Simulation summary

Calculations on Rh4NiCu5 (space group P3m1) (+1% biaxial strain in the (0001) plane, other dimensions held) with HSE06 yield a calculated band gap of 0.0 eV.

Calculations on In₄Y₂O₉ (space group Cm) (+2% biaxial strain in the (001) plane) with HSE06 yield a calculated band gap of 2.8 eV.

With LDA, we obtain for NiPt₂CoFe₆ (space group P4mm) a calculated band gap of 0.0 eV.

Calculations on BiAgRb₂Br₆ (space group Fm3̄m) (-2% uniaxial strain along [111]) with HSE06@PBE yield a calculated band gap of 2.1 eV.

Calculations on SnIn₂Rh₂ (space group P3̄m1) with PBEsol+DMFT yield a calculated band gap of 0.0 eV.

Calculations on NiTiGe (space group P6̄2m) (at 5 GPa) with r2SCAN yield a calculated band gap of 0.0 eV.

Calculations on ScAgO2 (space group P3m1) with LDA yield a calculated band gap of 1.6 eV. As measured, ScAgO2 (R-3m) has an optical gap of 3.8 eV (powder, diffuse reflectance).

With PBEsol+D3(BJ), we obtain for Cu2HgSnS4 (space group I-42m) (-3% uniaxial strain along [100]) a calculated band gap of 0.0 eV. In the lab, unstrained Cu2HgSnS4 (I-42m) shows a band gap of 0.83 eV (powder, UV/Vis/NIR diffuse reflectance).

Calculations on In2GaS (space group Cmcm) (-1% biaxial strain in the (010) plane) with PBEsol yield a calculated band gap of 0.0 eV.

Calculations on Re₂HfS₃Se₂Te (space group Cm) (-2.4% biaxial strain in the (001) plane, other dimensions held) with HSE06 yield a calculated band gap of 1.0 eV.

With HSE06, we obtain for PbFeBa₂O₆ (space group Fm3̄m) (at 12 GPa) (remark: not the ground state) a calculated band gap of 0.0 eV.

Calculations on Mo₂Ta₄ZrHfC₆ (space group Pm) with HSE12s yield a calculated band gap of 0.0 eV.